Computed values

PET-MAD-S 1.6 (machine-learned potential) gives CuW (space group P4/nmm) (biaxially strained by -0.8% in the (100) plane) a cell volume per atom of 14.0 A^3/atom.
PET-OMat-S+D3(BJ) (machine-learned potential) predicts that Zn8S5Se3 (space group P3m1) (+1% biaxial strain in the (0001) plane) has a cell volume per atom of 20.9 A^3/atom.
MACE-MPA-0 (machine-learned potential) gives AlAgSSe (space group Cc) (biaxially strained by +1.5% in the (010) plane) a cell volume per atom of 24.0 A^3/atom.
PET-OMat-S (machine-learned potential) predicts that ZrHf₄C₂N₃ (space group Imm2) (biaxially strained by +3% in the (001) plane) has a cell volume per atom of 12.6 A^3/atom.
DFT-PBE gives ordered Mg₀.₂Cd₀.₄Zn₀.₄O (space group R3m) a cell volume per atom of 14.1 A^3/atom.
PET-OMAD-S (machine-learned potential) gives In₃Sc₂YN₆ (space group I4mm) a cell volume per atom of 12.4 A^3/atom.
revPBE gives ordered AlP₀.₅As₀.₅ (space group P3m1) a cell volume per atom of 22.6 A^3/atom.
DFT-PBEsol gives InFe₂P (space group P2₁) (biaxially strained by -2.4% in the (100) plane) a cell volume per atom of 13.2 A^3/atom.
DFT-PBE gives HfSi₃C₂Ge₂ (space group P3m1) (pressure: 12 GPa) a cell volume per atom of 14.0 A^3/atom.
revPBE predicts that ordered Na₀.₅K₀.₅Cl (space group P4/mmm) has a cell volume per atom of 30.3 A^3/atom.
DFT-PBE predicts that thallium indium sulfide (TlInS₂) (space group R3̄m) has a cell volume per atom of 25.3 A^3/atom. As measured, it has a volume of 23.39 Å³/atom (diffraction).
SevenNet-l3i5 (machine-learned potential) gives CaSr₂F₆ (space group Immm) (pressure: 10 GPa) a cell volume per atom of 14.2 A^3/atom.